Calculated properties

PBEsol predicts that Cd2S4SeZn3 (space group R3m) (remark: without LO-TO splitting) has an ω_max(Γ) of 335 cm-1.
SevenNet-l3i5 (machine-learned potential) gives TiGeC2 (space group P3m1) (remark: without LO-TO splitting) an ω_max(Γ) of 646 cm-1.
PBE gives Cl5Mg4P (space group P-62m) (remark: without LO-TO splitting) an ω_max(Γ) of 368 cm-1.
PET-OMat-S (machine-learned potential) gives O6ReW (space group P4/mmm) (remark: without LO-TO splitting) an ω_max(Γ) of 886 cm-1.
PBEsol gives Pb2InNbO6 (space group Amm2) (remark: without LO-TO splitting) an ω_max(Γ) of 731 cm-1.
PW91 predicts that zinc germanium nitride (space group R3m) (-0.8% isotropic strain within the (0001) plane) (remark: without LO-TO splitting) has an ω_max(Γ) of 741 cm-1. Experiment gives unstrained ZnGeN2 (Pna21) a highest zone-centre phonon of 785.9 cm⁻¹ (single crystal, polarized micro-Raman).
PBEsol gives AgAs2NiSr (space group I-4m2) (under biaxial strain of +2% in the (001) plane, other dimensions fixed) (remark: without LO-TO splitting) an ω_max(Γ) of 208 cm-1.
PBEsol predicts that an atomically thin sheet of copper(II) telluride (remark: without LO-TO splitting) has an ω_max(Γ) of 230 cm-1.
r2SCAN gives NbRu (space group P-6m2) (same cell size and shape as MoRu) (remark: without LO-TO splitting) an ω_max(Γ) of 237 cm-1.
PBE gives RbLaS2 (space group R-3m) (remark: without LO-TO splitting) an ω_max(Γ) of 234 cm-1.
PBEsol gives As3Ga2In (space group Imm2) (-0.5% isotropic strain within the (010) plane) (remark: without LO-TO splitting) an ω_max(Γ) of 260 cm-1.
PBE predicts that cubic boron antimonide (remark: without LO-TO splitting) has an ω_max(Γ) of 586 cm-1.